According to r²SCAN, Cs2Mg2Si2O7 (P-31m) has a calculated band-gap energy of 5.21 eV.
At the HSE level, NbAs (R3m) (on the lattice of ZrAs) shows a calculated band-gap energy of 0.00 eV. Measurements on unstrained NbAs (I41md) find a band gap of 0 eV (a metal, no gap).